PBE0@PBE run on h-boron nitride (space group P6₃/mmc, No. 194), -1% strain applied along the [11-20] axis (remark: doubtful: the step to a band edge, which was taken from another method's bands, may not hold here) finished: theoretical smallest direct gap = 5.582 eV [measured: BN (hexagonal (layered), P63/mmc): smallest direct gap 6.42 eV (film, 300 K, photocurrent excitation spectroscopy)]
HSE06 hybrid DFT run on Re4STe7 (space group P3m1) finished: highest spin moment of any atom = 1.168 μB
DFT-LDA run on SnZnSeTe (space group Pm, No. 6) finished: volume = 27.3 Å^3/atom
DFT (PBE) run on NaLi₂F₃ (space group P2/m, No. 10), +1% biaxial strain parallel to (010) finished: me* = 0.72 m_0